Calculated properties

crystal, symmetry, case, functional, remark, work function [eV], experiment
YCuAs2, P4/nmm, "(100) surface, 5.8 Å film", r2SCAN meta-GGA, -, 4.45, -
Te, -, "thin film exposing the (10-11) face, ~15 Å thick, outermost Te replaced by S", DFT (PBE), -, 5.94, -
Al2InN3, P-3m1, "(10-10) surface, 7.9 Å film", DFT (PBE), -, 4.57, -
CrB-type NiZr(001), -, 6.0 Å thin film, r2SCAN meta-GGA, -, 3.86, -
LaSr, -, "thin film exposing the (11-20) face, ~12 Å thick, outermost Sr replaced by Na", DFT (PBEsol), -, 2.89, -
TaTiGe2Si2(110), "F222, no. 22", 4.2 Å thin film, DFT (PBEsol), -, 4.50, -
HfSi(10-10), "P63/mmc, no. 194", 12.8 Å thin film, PW91, -, 4.32, -
rock-salt BiLu(001), -, 15.3 Å thin film, WC, -, 3.91, -
Pt2Mo-type Ni2V(010), -, 3.5 Å thin film, DFT (PBEsol), -, 4.71, -
ordered CaSn0.5Ge0.5(010), "Amm2, no. 38", 9.3 Å thin film, DFT (PBEsol), -, 3.49, -
InBi2SbTe6, -, "Zr-for-Bi substitution (site 1 of 2) in a sheet, substituted fraction x = 1/4", DFT (PBEsol), doubtful, 4.56, -
SiC, C2/m, "(100) surface, 5.0 Å film", DFT-LDA, doubtful, 4.73, "SiC (phase not stated): work function 3.5 eV (apparent (Richardson) work function, thermionic emission)"
MoWN(110), "I41md, no. 109", 7.5 Å thin film, DFT (PBEsol), -, 4.35, -
Al4CuRu(11-20), "R-3m, no. 166", 8.1 Å thin film, DFT-LDA, -, 4.64, -
ordered PdGe0.5Si0.5(100), "Pmn21, no. 31", 5.2 Å thin film, r2SCAN meta-GGA, -, 4.59, -
L12 FePd3(111), "Pm-3m, no. 221", 11.0 Å thin film, DFT-LDA, -, 5.41, -
ordered Hf0.5ZrTi0.5N(010), "Amm2, no. 38", 7.7 Å thin film, DFT (PBE), -, 3.38, -
B82-AlZr2(11-20), "P63/mmc, no. 194", 9.7 Å thin film, DFT (PBEsol), -, 4.14, -
BiGa(100), "P4/nmm, no. 129", 7.0 Å thin film, DFT (PBEsol), -, 4.14, -
TaSiC2(11-20), "P63mc, no. 186", 4.8 Å thin film, RPBE, -, 4.05, -
PtHfSi(001), "Pnma, no. 62", 11.3 Å thin film, DFT (PBEsol), -, 4.21, -
TaS2, "R-3m, no. 166", "two-dimensional crystal, 3 layers thick", DFT-LDA, -, 5.34, TaS2 (P63/mmc): work function 5.6 eV
C, -, "F substitutional in a sheet, substituted fraction x = 1/32", DFT (PBEsol), -, 4.88, -
Cu3Sb, -, "thin film exposing the (100) face, with a thickness of about 9 Å", r2SCAN meta-GGA, -, 4.40, -
LaRhGe3, I4mm, "(100) surface, 4.4 Å film", r2SCAN+rVV10, -, 4.28, -
TiGeSi(110), "F222, no. 22", 8.4 Å thin film, BLYP, -, 3.70, -
B2 SiCo(110), -, 17.7 Å thin film, DFT (PBE), -, 4.81, SiCo (P213): work function 4.87 eV (polycrystal)
Sb2Te3, -, "neutral Sb-on-Te antisite (3-fold site) in a sheet, 35-atom cell", HSE06 hybrid DFT, doubtful, 5.34, -
ScSbSe2Te, "R3m, no. 160", "two-dimensional crystal, 3 layers thick", PBE+D3(BJ), doubtful, 6.07, -
TiO2, -, "thin film exposing the (100) face, ~9 Å thick, outermost O replaced by Te", DFT (PBEsol), -, 4.69, -
HfTiN, Cmmm, "(100) surface, 13.9 Å film", DFT (PBE), -, 2.94, -
orthorhombic PtSi(001), "Pnma, no. 62", 6.0 Å thin film, DFT (PBE), -, 4.70, PtSi (Pnma): work function 4.97 eV